First-principles data

Y2ThNi2 in C2/m, (10-1) surface, no spin by r²SCAN => surface formation energy 1.02 J/m²
CaMgAlPN4(102) surface in I-4 by r²SCAN => surface formation energy 2.05 J/m²
Sc5Ru4Ga(100) surface in Cmmm by r²SCAN => surface formation energy 1.88 J/m²
yttrium oxytungstate (Y2WO6) in P212121 by r²SCAN => V/N 13.0 A^3/atom [expt.: volume 12.98 Å³/atom (diffraction)]